PBE gives La2CaSnO6 (R-3) a mass per unit volume of 5.895 g/cm^3, a mean nearest-neighbor separation of 2.175 Å, a lattice parameter along the a axis of 6.011 Å, a unit-cell edge length c of 14.38 Å and an average nearest-neighbor distance at the 6-coordinate Ca site of 2.331 Å.
PBE predicts that MnSn (P4/mmm) has a mass per unit volume of 7.706 g/cm^3, a mean nearest-neighbor separation of 2.940 Å, a lattice parameter along the a axis of 3.074 Å, a unit-cell edge length c of 3.960 Å and an average nearest-neighbor distance at the 12-coordinate Sn site of 2.985 Å.
PBE predicts that delta-V2O5 (C2/c) has a mass per unit volume of 4.041 g/cm^3, a mean nearest-neighbor separation of 1.703 Å, a lattice parameter along the a axis of 11.97 Å, a unit-cell edge length b of 4.713 Å, a unit-cell edge length c of 5.446 Å and a lattice angle β of the conventional cell of 103.4 degrees. As measured, V2O5 (C2/c) has a = 11.964, b = 4.699, c = 5.325 Å (powder, on the paper's own axes). As measured, V2O5 (orthorhombic, Pmmn) has a density of 3.35 g/cm³ (theoretical density).
r²SCAN predicts that Rb2PbCuBr6 (Fm-3m) has a mass per unit volume of 4.655 g/cm^3, a mean nearest-neighbor separation of 2.873 Å, a lattice parameter along the a axis of 10.95 Å and an average nearest-neighbor distance at the 12-coordinate Rb site of 3.876 Å.
PBE+D3(BJ) predicts that W3NbS8 (P-6m2) has a mass per unit volume of 7.064 g/cm^3, a mean nearest-neighbor separation of 2.421 Å, a lattice parameter along the a axis of 3.188 Å, a unit-cell edge length c of 24.07 Å and an average nearest-neighbor distance at the 6-coordinate Nb site of 2.441 Å.
PBEsol gives Pb6SSe3Te2 (P3m1) a mass per unit volume of 8.286 g/cm^3, a mean nearest-neighbor separation of 3.068 Å, a lattice parameter along the a axis of 4.370 Å, a unit-cell edge length c of 21.42 Å and a mean radius of the first coordination shell around the lead site of 3.094 Å.
r²SCAN gives baddeleyite-type TiO2 a mass per unit volume of 4.556 g/cm^3, a mean nearest-neighbor separation of 1.919 Å, a lattice parameter along the a axis of 4.810 Å, a unit-cell edge length b of 4.877 Å, a unit-cell edge length c of 5.037 Å and a lattice angle β of the conventional cell of 99.85 degrees. Measurements on it find a density of 4.72 g/cm³ (akaogiite).
PBE+D3(BJ) predicts that ZnSnO2 (Imma) has a mass per unit volume of 5.328 g/cm^3, a mean nearest-neighbor separation of 2.071 Å, a lattice parameter along the a axis of 5.500 Å, a unit-cell edge length b of 5.574 Å, a unit-cell edge length c of 8.786 Å and an average nearest-neighbor distance at the 4-coordinate Zn site of 2.016 Å.
rev-vdW-DF2 predicts that FeBr3 (R-3) (remark: not the ground state) has a mass per unit volume of 4.547 g/cm^3, a mean nearest-neighbor separation of 2.547 Å, a lattice parameter along the a axis of 6.387 Å, a unit-cell edge length c of 18.33 Å and an average nearest-neighbor distance at the 6-coordinate Fe site of 2.547 Å. As measured, FeBr3 (R-3) has a density of 4.5 g/cm³ (hexagonal) and a = 6.42, c = 18.4 Å (α-TiCl3 type, X-ray diffraction).
PBEsol gives ordered Hf0.5Zr0.5Se2 (P2_1/m) a mass per unit volume of 6.087 g/cm^3, a mean nearest-neighbor separation of 2.585 Å, a lattice parameter along the a axis of 7.455 Å, a unit-cell edge length b of 5.306 Å, a unit-cell edge length c of 8.078 Å and a lattice angle β of the conventional cell of 90.06 degrees.
PBE gives Ag2Cu7Sn2In (P3m1) a mass per unit volume of 8.961 g/cm^3, a mean nearest-neighbor separation of 2.668 Å, a lattice parameter along the a axis of 4.448 Å, a unit-cell edge length c of 10.95 Å and an average nearest-neighbor distance at the 14-coordinate In site of 2.887 Å.
r2SCAN+rVV10 gives CuCdPb2O4 (P4mm) a mass per unit volume of 8.657 g/cm^3, a mean nearest-neighbor separation of 2.158 Å, a lattice parameter along the a axis of 3.935 Å, a unit-cell edge length c of 8.105 Å and an average nearest-neighbor distance at the 4-coordinate Cu site of 1.983 Å.